## Li5Zr2 in R-3m, no. 166
DFT (r2SCAN) results
formation energy: 0.39 eV per atom

## bcc V
DFT (PBE) results
elastic constant C11: 272.1 GPa
elastic constant C12: 141.7 GPa
elastic constant C44: 30.38 GPa
Poisson's ratio (Hill average): 0.396
longitudinal speed of sound in a polycrystal: 6.198 km/s
transverse speed of sound in a polycrystal: 2.574 km/s
observed: C11 230.98 GPa (bcc, single crystal, 300 K), C12 119 GPa (bcc), C44 43 GPa (bcc), Poisson's ratio 0.36 (293 K), longitudinal speed of sound 6023 m/s, or 6.023 km/s (293 K), transverse speed of sound 2.78 km/s (polycrystal, 293 K)

## ordered Ta0.25Nb0.75 in Fm-3m, no. 225
LAK results
density of states within about 0.4 eV of the Fermi level: 1.267 states/eV per atom

## ClNSr2 in R-3m, no. 166
DFT (PBEsol) results
lattice constant a: 3.853 Å
lattice constant c: 20.95 Å
density: 4.155 g/cm³
mean distance to the nearest neighbour: 2.721 Å
observed: a = 3.889, c = 20.898 Å (diffraction)

## rock-salt BiSc
DFT (r2SCAN) results
theoretical band gap: 0.00 eV

## AlMo3 in Immm, no. 71
PET-OMat-S (machine-learned potential) results
bulk modulus: 204 GPa

## w-BN in P63mc, no. 186
PET-OMAD-S (machine-learned potential) results
bulk modulus: 366 GPa
observed: bulk modulus 400 GPa (wurtzite, 300 K)

## Ga3Ti in P4/mmm, no. 123, using the TiAl3 cell parameters
PBEsol+SOC results
density of states within about 0.2 eV of the Fermi level: 0.648 states/eV per atom
mean Fermi velocity: 4.590 10⁵ m/s

## fluorite CaF2, +4.5% biaxial strain in (001), no Poisson relaxation
DFT (PBEsol) results
energy relative to the unstrained cell: 29.81 meV/atom
mean in-plane stress, positive in tension: 7.822 GPa

## L10 CdPt
MS2 results
remark: doubtful: it includes the strain energy of another functional's geometry
formation energy: -0.33 eV per atom

## K2Te in Fm-3m, +1% biaxial strain in the (001) plane
DFT (r2SCAN) results
theoretical smallest direct gap: 2.592 eV

## zinc-blende SZn, biaxial ε_∥ = +3%, (001) plane
PET-OMat-S (machine-learned potential) results
volume: 20.7 Å³ per atom
observed: unstrained SZn (F-43m): volume 20.51 Å³/atom (diffraction)

## ordered Cs0.25Rb0.75Br in Pm-3m, no. 221
DFT (PBEsol) results
density: 3.513 g/cm³
mean distance to the nearest neighbour: 3.473 Å
lattice constant a: 6.946 Å
mean distance from Rb to its 6 nearest neighbours: 3.473 Å
mean distance from Cs to its 6 nearest neighbours: 3.473 Å

## BeSiTa in P63/mmc, no. 194
DFT-LDA results
theoretical band gap: 0.00 eV

## Pd2Si2Y in I4/mmm, no. 139
PBEsol+SOC results
density of states within about 0.2 eV of the Fermi level: 0.499 states/eV per atom

## wurtzite CSi, biaxial ε_∥ = -2.25%, (10-10) plane
HSE06@PBE results
theoretical band gap: 3.13 eV
observed: unstrained CSi (2H, P63mc): band gap 3.2 eV

## Y2C in R-3m
DFT (r2SCAN) results
volume: 23.2 Å³ per atom
observed: volume 22.71 Å³/atom (diffraction)

## alpha-Sn
DFT (PBEsol) results
shear modulus (Hill average): 21.37 GPa
Young's modulus (Hill average): 54.67 GPa
elastic constant C11: 61.56 GPa
elastic constant C12: 31.17 GPa
elastic constant C44: 26.85 GPa
Poisson's ratio (Hill average): 0.279
observed: C11 69 GPa (cubic, single crystal), C12 29.3 GPa (semiconducting form), C44 36.2 GPa (inelastic neutron scattering); Sn (I41/amd): shear modulus 18.4 GPa (cast), Poisson's ratio 0.33 (293 K, annealed); Sn (tetragonal, I41/amd): Young's modulus 49.9 GPa

## NaTl-type GaLi
DFT (PBEsol) results
shear modulus (Hill average): 31.77 GPa
Young's modulus (Hill average): 78.05 GPa
elastic constant C11: 69.08 GPa
elastic constant C12: 37.28 GPa
elastic constant C44: 50.35 GPa
resistivity times mean free path, ρλ (mean over directions): 40.67 10⁻¹⁶ Ω m²

## CdPb2STe2 in P-3m1, no. 164
DFT (PBEsol) results
remark: doubtful: the gap is so narrow that the bands may be inverted
hole mass (harmonic mean over directions): 0.455 m_e

## hexagonal TeZn in P63mc, no. 186, under 1.5 GPa pressure
GLLB-SC results
electron effective mass: 0.11 electron masses
observed: TeZn (cubic, F-43m) at ambient pressure: electron mass 0.122 m_e

## Al2IrRh in P4/mmm, no. 123, superlattice period 2 + 2
DFT (PBEsol) results
resistivity from phonons at 300 K (in the basal plane): 4.863 μΩ cm
resistivity from phonons at 300 K (along c): 4.849 μΩ cm
electron-phonon coupling constant λ: 0.103
electrons' mean free path at 300 K: 70.54 nm

## rock-salt CsF in Fm-3m, -3% biaxial strain in the (001) plane
GW (G0W0@PBEsol) results
theoretical band gap: 8.32 eV
observed: unstrained CsF (Fm-3m): band gap 10.0 eV

## MgTl2Y3 in P-3m1, no. 164
DFT-LDA results
density of states within about 0.4 eV of the Fermi level: 0.650 states/eV per atom
shear modulus (Hill average): 30.75 GPa
Young's modulus (Hill average): 79.81 GPa
highest zone-centre vibration of the computed cell: 243.7 cm⁻¹
energy of mixing from YTl and YMg in the Pm-3m structure: -57.79 meV/atom
Poisson's ratio (Hill average): 0.298

## AlN, under 2 GPa pressure
DFT (PBE) results
lowest optical phonon at the zone centre (negative if imaginary): 237.0 cm⁻¹

## AlB2-type B2Zr
DFT (PBEsol) results
resistivity times mean free path, ρλ (along c): 25.50 10⁻¹⁶ Ω m²

## HfN2W in P-6m2, no. 187
DFT (PBEsol) results
resistivity times mean free path, ρλ (mean over directions): 43.44 10⁻¹⁶ Ω m²
resistivity times mean free path, ρλ (in the basal plane): 31.67 10⁻¹⁶ Ω m²
resistivity times mean free path, ρλ (along c): 169.3 10⁻¹⁶ Ω m²
Poisson's ratio (Hill average): 0.233
longitudinal speed of sound in a polycrystal: 6.313 km/s
transverse speed of sound in a polycrystal: 3.726 km/s

## CCaN2 in R-3m, no. 166
DFT-LDA results
remark: doubtful: the k-mesh, or the interpolation on it, may be too coarse
mean linear thermal expansion coefficient at 300 K: 7.413 10⁻⁶/K
thermal expansion coefficient across the c axis at 300 K: 11.34 10⁻⁶/K
thermal expansion coefficient along the c axis at 300 K: -0.434 10⁻⁶/K
mean Grüneisen parameter at 300 K: 0.843

## TaAs in I41md
DFT (PBEsol) results
remark: without LO-TO splitting
highest zone-center phonon: 259 cm⁻¹
observed: highest zone-centre phonon 260.9 cm⁻¹ (non-centrosymmetric body-centred tetragonal, single crystal, 300 K, polarized Raman scattering)

## RhRu in P-3m1, no. 164
DFT (PBEsol) results
density of states within about 0.2 eV of the Fermi level: 0.987 states/eV per atom
mean Fermi velocity: 4.667 10⁵ m/s
Drude plasma energy (mean over directions): 7.518 eV
Drude plasma energy (in the basal plane): 7.990 eV
Drude plasma energy (along c): 6.472 eV
resistivity times mean free path, ρλ (mean over directions): 4.998 10⁻¹⁶ Ω m²

## AlNi2Zr in Fm-3m, no. 225
DFT (r2SCAN) results
density of states within about 0.2 eV of the Fermi level: 0.769 states/eV per atom
mean Fermi velocity: 3.660 10⁵ m/s

## TaRhAl2 in P4/mmm
DFT (r2SCAN) results
formation energy: -0.51 eV per atom